An isolated sheet of Be2H3BO5 (#1) (1 layer) was studied in HSE12s (remark: doubtful), where its conduction band minimum below the vacuum level equals 0.73 eV.
Within BEEF-vdW, the BaRhBiO6(11-20) surface (#149) (10.8 Å film) is found to have a conduction band minimum below the vacuum level of 6.17 eV.
The (100) surface of Cs3AgF4 (Immm) (8.1 Å film) was studied in WC, where its conduction band minimum below the vacuum level equals 0.72 eV.
the Cs2PbCl2At2(100) surface (#139) (14.1 Å film) was studied in HSE06 hybrid DFT, where its conduction band minimum below the vacuum level equals 2.49 eV.
Within PBEsol+D3(BJ), an isolated sheet of bismuth selenoiodide (#11) (1 layer) is found to have a conduction band minimum below the vacuum level of 4.59 eV. In experiments on BiSeI (Pnma), the electron affinity is 4.1 eV (film, UPS ionisation energy minus the measured optical gap).
the silver(I) chloride(11-20) surface (#160) (8.4 Å film) was studied in HSE06 hybrid DFT, where its conduction band minimum below the vacuum level equals 4.42 eV. In experiments on AgCl (Fm-3m), the electron affinity is 3 eV.
Within DFT-LDA, an isolated sheet of Sr2SeBr2 is found to have a conduction band minimum below the vacuum level of 3.49 eV.
An isolated sheet of digallium pentatelluride (#36) (2 layers) was studied in r²SCAN+D3(BJ) (remark: doubtful), where its conduction band minimum below the vacuum level equals 4.01 eV.
Within DFT (PBEsol), a (100) film of CsAgBr2 (about 10 Å thick, with Au for the outermost Ag) is found to have a conduction band minimum below the vacuum level of 3.33 eV.
the Pb3SSeTe(010) surface (#11) (8.7 Å film) was studied in r2SCAN meta-GGA, where its conduction band minimum below the vacuum level equals 3.45 eV.
Within r2SCAN meta-GGA, the CuIrS2(110) surface (#11) (12.2 Å film) is found to have a conduction band minimum below the vacuum level of 4.45 eV.
the ordered In0.8Al0.2P(100) surface (#119) (4.1 Å film) was studied in DFT-LDA, where its conduction band minimum below the vacuum level equals 3.76 eV.